First-principles data

Within LDA, HfZrO$_{4}$ in P$\bar{4}$m2 (uniaxially strained by +1.6% along [110]) is found to have an atomic volume of 10.8 A^3/atom. Within PBEsol, ScInAlN$_{3}$ in P3m1 is found to have a compression modulus of 213 GPa. LiNa2CuSe2 in P-6m2 was studied in HSEsol, where its calculated band-gap energy equals 1.47 eV. Cd$_{7}$ZnS$_{4}$Te$_{4}$ in R3m (uniaxially strained by +1% along [0001]) was studied in PBE, where its calculated band-gap energy equals 0.00 eV. Within PBEsol0, In$_{3}$BN$_{4}$ in P3m1 is found to have a calculated E$_{g}$^dir of 1.771 eV. Within PBEsol+D3(BJ), BaBiO$_{2}$Br in I4mm (uniaxially strained by -1% along [110]) is found to have a calculated E$_{g}$^dir of 1.973 eV. Within r²SCAN, 2H-CuInO2 in P63/mmc (+1.2% shear strain between [11-20] and [0001]) (remark: without LO-TO splitting) is found to have an ω$_{max}$(Γ) of 723 cm⁻¹. Measurements on unstrained CuInO2 (3-layer polytype, R-3m) find a highest zone-centre phonon of 678 cm⁻¹ (powder, Raman). Within SevenNet-l3i5 (machine-learned potential), HfZr2SiO8 in Pmm2 (remark: without LO-TO splitting) is found to have an ω$_{max}$(Γ) of 740 cm⁻¹. Within PBE, an ultrathin sheet of In$_{2}$SeS is found to have a lattice parameter a of 3.988 angstrom, a unit cell dimension b of 20.70 angstrom, a mean distance to the closest neighbouring atom of 2.590 angstrom and a thickness d from the bottommost to the topmost atom of 5.500 angstrom. Within PBE, SnGe$_{4}$S$_{2}$Se$_{3}$ in R3m (-1% (10$\bar{1}$0) biaxial strain) is found to have a calculated band-gap energy of 0.33 eV. GeSiCSn in P3m1 (+2.4% (0001) biaxial strain) was studied in PBE, where its lattice strain perpendicular to the (0001) planes equals -0.697 %. Within SevenNet-l3i5 (machine-learned potential), Mg$_{2}$PtZn in P4/mmm (remark: doubtful: it relaxed to a cell whose proportions differ from the given one's by over 8%) is found to have a compression modulus of 85 GPa.